Calculated properties

LaY3O6 (space group R3) (-0.5% biaxial strain in the (0001) plane) was studied in HSE06@PBE, where its calculated Eg^dir equals 6.352 eV.
Within MS2, GaNbO4 (space group Cmmm) (+1.5% biaxial strain in the (001) plane, other dimensions held) is found to have a calculated Eg^dir of 1.832 eV.
Within DFT-HSE06, InGa2As3 (space group I-4m2, no. 119) is found to have a calculated Eg^dir of 0.903 eV.
Within rev-vdW-DF2, Pb2InNbO6 (space group Pmm2) (on the lattice of Pb2InVO6) is found to have a calculated Eg^dir of 2.376 eV.
cubic PbTiO3 (space group Pm-3m) was studied in DFT-PBE, where its calculated Eg^dir equals 1.569 eV.
NaO (space group P-62m) was studied in PBEsol+D3, where its calculated Eg^dir equals 2.295 eV.
Within DFT-PBEsol, a sheet of Ge3S2Se4 (remark: doubtful: the gap is so narrow that the bands may be crossed or inverted) is found to have a calculated Eg^dir of 0.610 eV.
PbCdS2 (space group R-3m) was studied in revPBE, where its calculated Eg^dir equals 1.194 eV.
Within AM05, InAlO3 (space group R3c, no. 161) is found to have a calculated Eg^dir of 2.498 eV.
Al4PAs3 (space group R3m, no. 160) ((0001)-plane biaxial strain: +3%, cell clamped out of plane) was studied in DFT-PBEsol, where its calculated Eg^dir equals 1.514 eV.
Ge3SSeTe (space group Cm, no. 8) was studied in DFT-PBE (remark: doubtful: the gap is so narrow that the bands may be crossed or inverted), where its calculated Eg^dir equals 0.071 eV.
Within HSE06@PBE, a two-dimensional (2D) nanosheet of GeS (germanium monosulfide) (biaxially strained in plane by -1.5%) is found to have a calculated Eg^dir of 2.479 eV.
Within B3LYP, Au5HCl4 (space group I4/mmm, no. 139) (at 1.5 GPa) is found to have a calculated Eg^dir of 1.260 eV.
Within DFT-PBE, a sheet of PbCdBr4 (+0.5% biaxial strain in its plane) is found to have a calculated Eg^dir of 3.486 eV.
In2GaAlO6 (space group Cm, no. 8) was studied in PBEsol+D3, where its calculated Eg^dir equals 1.669 eV.
CsScHf2O6 (space group Amm2, no. 38) was studied in HSEsol, where its calculated Eg^dir equals 5.545 eV.
Mg2TiGeO6 (space group R3, no. 146) ((10-10)-plane biaxial strain: -2.4%) was studied in PBEsol0, where its calculated Eg^dir equals 5.691 eV.
Within DFT-HSE06, Si5GeN8 (space group Pm, no. 6) is found to have a calculated Eg^dir of 5.834 eV.
3R-tungsten disulfide was studied in r2SCANh, where its calculated Eg^dir equals 2.516 eV. When it is measured, the smallest direct gap is 2.06 eV (3R, 77 K, A exciton transition energy, exciton binding not added).
cubic CsO4Cl ((111)-plane biaxial strain: +3.6%) was studied in HSE06@PBE, where its calculated Eg^dir equals 7.091 eV.
bronze-phase titanium dioxide was studied in r2SCANh, where its calculated Eg^dir equals 4.196 eV. Experiment gives TiO2 (anatase, I41/amd) a smallest direct gap of 3.5 eV.
Within r2SCAN+rVV10, SiGe (space group Pmma, no. 51) ((100)-plane biaxial strain: +2.4%, cell clamped out of plane) is found to have a calculated Eg^dir of 0.761 eV.
Within GLLB-SC, WMoTe4 (space group P-3m1, no. 164) ((0001)-plane biaxial strain: +1.5%, cell clamped out of plane) is found to have a calculated Eg^dir of 1.079 eV.
Within HSE06@PBE, MgZn2O3 (space group Cmc21, no. 36) is found to have a calculated Eg^dir of 3.234 eV. In the lab, MgZn2O3 (alloy, P63mc) shows a band gap of 3.99 eV (film, optical transmission).
Pb2HfZrO6 (space group P4/mmm, no. 123) was studied in DFT-PBEsol, where its calculated Eg^dir equals 2.358 eV.
Within DFT-HSE06, SiC (silicon carbide) (space group P-6m2, no. 187) (ε = +2% along [1-100], all other strain components zero) is found to have a calculated Eg^dir of 2.618 eV. When unstrained SiC (3C, F-43m) is measured, the smallest direct gap is 6.0 eV (298 K).
Within DFT (LDA), PbZnSSe (space group P3m1) (+3% uniaxial strain along [0001]) is found to have a calculated Eg^dir of 0.456 eV.
LiNbO3 (lithium niobate) (space group R3m, no. 160) was studied in PBE0@PBE, where its calculated Eg^dir equals 6.297 eV. Experiment gives LiNbO3 (R3c) a smallest direct gap of 4.3 eV (single crystal, 298 K, direct transition).
Rb2PdC2 (space group P-3m1) was studied in PW91, where its calculated Eg^dir equals 1.540 eV. Experimentally, Rb2PdC2 (P-3m1) has a smallest direct gap of 2.77 eV (powder, diffuse reflectance).
Na3AuCl4 (space group I4/mmm) was studied in DFT-PBE, where its calculated Eg^dir equals 1.935 eV.
Sc3InN4 (space group C2/m) (+1.5% uniaxial strain along [001], other dimensions held) was studied in DFT-PBE, where its calculated Eg^dir equals 0.967 eV.
Tl2CdSnTe4 (space group I-42m, no. 121) (uniaxially strained by +0.75% along [110]) was studied in DFT (LDA), where its calculated Eg^dir equals 0.506 eV.